Calculated properties

tantalum disulphide (TaS<sub>2</sub>), atomically thin sheet, +0.8% biaxial strain in its plane
functional: DFT (LDA)
density of states within about 0.2 eV of the Fermi level: 0.502 states/eV per atom
energy relative to the unstrained cell: 1.467 meV/atom
mean in-plane stress, positive in tension: 0.976 N/m

cubic NiFe (space group Pm-3m, No. 221), at 7.5 GPa
functional: SCAN
density of states within about 0.2 eV of the Fermi level: 1.174 states/eV per atom
spin polarisation near the Fermi level: -75.30 %
largest spin moment on one atom: 3.010 μB
observed: NiFe (alloy, Fm-3m) at ambient pressure: ordered moment 2.6 μB (for Fe, neutron diffuse scattering)

fluorite-type gold dialuminide, on the lattice of AuGa2
functional: DFT (LDA)
density of states within about 0.2 eV of the Fermi level: 0.304 states/eV per atom
mean Fermi velocity: 11.04 10⁵ m/s
shear modulus (Hill average): 42.87 GPa
Young's modulus (Hill average): 112.8 GPa
elastic constant C11: 143.4 GPa
elastic constant C12: 80.83 GPa

tetragonal La<sub>3</sub>Si<sub>2</sub> (space group P4/mbm, No. 127), -1% biaxial strain in the (110) plane
functional: DFT-PBE
density of states within about 0.2 eV of the Fermi level: 1.102 states/eV per atom
energy relative to the unstrained cell: 1.200 meV/atom
mean in-plane stress, positive in tension: -0.772 GPa

orthorhombic Cu<sub>2</sub>In (space group Amm2, No. 38), on the lattice of Ag2In
functional: DFT-PBE
density of states within about 0.2 eV of the Fermi level: 0.380 states/eV per atom

rhombohedral Sn<sub>3</sub>Ge<sub>6</sub>Si (space group R3m, No. 160), -1% biaxial strain in the (0001) plane
functional: TPSS
density of states within about 0.2 eV of the Fermi level: 0.044 states/eV per atom

tetragonal Ag<sub>3</sub>In<sub>2</sub>Sn (space group P4/mmm, No. 123), +0.75% uniaxial strain along [100]
functional: LAK
density of states within about 0.2 eV of the Fermi level: 0.341 states/eV per atom

gamma-titanium monoaluminide (space group P4/mmm, No. 123), at 9 GPa
functional: SCAN
density of states within about 0.2 eV of the Fermi level: 0.749 states/eV per atom
mean Fermi velocity: 4.231 10⁵ m/s

orthorhombic Ge<sub>2</sub>ZrNbO<sub>6</sub> (space group Pmm2, No. 25)
functional: DFT-PBEsol
density of states within about 0.2 eV of the Fermi level: 0.226 states/eV per atom

Zr2WMoN4 (space group Cm), +1% biaxial strain in the (001) plane
functional: DFT-PBEsol
density of states within about 0.2 eV of the Fermi level: 0.294 states/eV per atom
energy relative to the unstrained cell: 4.276 meV/atom
mean in-plane stress, positive in tension: 6.316 GPa

rhombohedral SnSSe (space group R3m, No. 160)
functional: LDA (VWN)
density of states within about 0.2 eV of the Fermi level: 0.340 states/eV per atom
mean Fermi velocity: 5.910 10⁵ m/s

V4CN3 (space group P3m1), -2.25% uniaxial strain along [11-20], other dimensions held
functional: LAK
density of states within about 0.2 eV of the Fermi level: 0.585 states/eV per atom

tetragonal Co<sub>2</sub>FeIn (space group P4/mmm, No. 123), on the lattice of Co2FeAl
functional: DFT-PBEsol
remark: doubtful
density of states within about 0.2 eV of the Fermi level: 0.468 states/eV per atom
spin polarisation near the Fermi level: -18.32 %

NbPBr (space group P-6m2)
functional: r2SCAN+rVV10
remark: doubtful
density of states within about 0.2 eV of the Fermi level: 0.395 states/eV per atom

trigonal In<sub>3</sub>NPAs (space group P3m1, No. 156)
functional: DFT-PBEsol
density of states within about 0.2 eV of the Fermi level: 0.128 states/eV per atom

tetragonal MnFeSe<sub>2</sub> (space group P-4m2, No. 115)
functional: rev-vdW-DF2
density of states within about 0.2 eV of the Fermi level: 0.875 states/eV per atom
mean Fermi velocity: 2.355 10⁵ m/s
spin polarisation near the Fermi level: 6.68 %
largest spin moment on one atom: 1.648 μB